mBEEF run on Sr₃SeTe₂(001) (Immm), 20.6 Å film finished: electron affinity = 2.65 eV
DD-r²SCANH run on YSc₄In₃N₈ (Pm) finished: calculated widest band gap in the vicinity of the Fermi level = 2.354 eV, calculated energy of the lowest unoccupied state relative to the highest occupied state = 2.354 eV
HSE06 hybrid DFT run on Ir3In7 (Im-3m), neutral Ir-on-In antisite (7-fold site), 40-atom cell finished: largest single-site spin moment (m_max) = 0.698 Bohr magnetons
SevenNet-l3i5+D3(BJ) (machine-learned potential) run on KZrSe₂F(010) (P2₁/m), 3.8 Å film finished: surface energy = 0.52 J/m2
HSE06 hybrid DFT run on Ga₄Al₂PAs₅ (P1), neutral interstitial P, 24-atom cell, from the pure elements (remark: doubtful: it includes the strain energy of another functional's geometry) finished: defect formation enthalpy ΔH_f = 3.45 eV
rev-vdW-DF2 run on ordered TaTe₁.₂₅S₀.₇₅ (Pm) finished: crystallographic density D_x = 8.393 g/cm^3, avg. NN distance r_NN = 2.596 Å, cell length a = 6.075 Å, b-axis length = 3.546 Å, c-axis lattice parameter = 13.65 Å, conventional-cell β = 101.1 deg
HSEsol run on Rh2AgGa2 (P4/mbm), (100) surface, 14.2 Å film finished: DOS near E_F (about ±0.2 eV) = 0.302 states/eV per atom
SG4 run on RaGaAs(112̄0) (P3m1), 10.9 Å film finished: electron affinity = 2.78 eV
DFT (PBEsol) run on In2Al5P4As3 (R3m), neutral As vacancy (site 1 of 3), 42-atom cell (remark: doubtful: the moment doesn't fit the electron count, so bands are partly filled on this k-mesh) finished: net magnetic moment of the simulation cell (spin only) = 0.575 Bohr magnetons, largest single-site spin moment (m_max) = 0.048 Bohr magnetons
r2SCAN meta-GGA run on Mg₄LaIr₂(100) (P4₂/mnm), 8.4 Å film finished: DOS near E_F (about ±0.2 eV) = 0.354 states/eV per atom
HSE06 hybrid DFT run on Ge2SbTe2Se (Pm) (remark: doubtful: it includes the strain energy of another functional's geometry) finished: E_f = -0.03 eV per atom
DFT (PBEsol) run on BaSF(100) (C2/m), 5.9 Å film finished: valence band maximum below the vacuum level = 3.41 eV
HSE06 hybrid DFT run on MgLa₂Cu₄Si₃ (P4̄m2), substitutional Hg impurity at the Mg site, 1 in 4 finished: DOS near E_F (about ±0.4 eV) = 0.346 states/eV per atom
r2SCAN meta-GGA run on ordered Cd₀.₅Zn₀.₅Se (I4̄2d), substitutional Sb impurity at the Se site, 1 in 16 (remark: doubtful) finished: calculated widest band gap in the vicinity of the Fermi level = 0.808 eV; vs expt.: undoped Cd0.5Zn0.5Se (alloy, F-43m): band gap 2.1 eV (experimental value quoted from Adachi's 2009 compilation)
PET-MAD-S 1.6 (machine-learned potential) run on HgZn4S2Te3 (R3m) finished: Voigt–Reuss–Hill shear modulus = 23.35 GPa, VRH-averaged elastic modulus E = 60.97 GPa, elastic modulus C11 = 83.21 GPa, elastic modulus C12 = 33.29 GPa, elastic modulus C13 = 33.36 GPa, elastic modulus C33 = 106.9 GPa
DFT (PBEsol) run on LaCoN₃ (P1̄), neutral missing Co atom, 30-atom cell finished: calculated energy of the lowest unoccupied state relative to the highest occupied state = 0.141 eV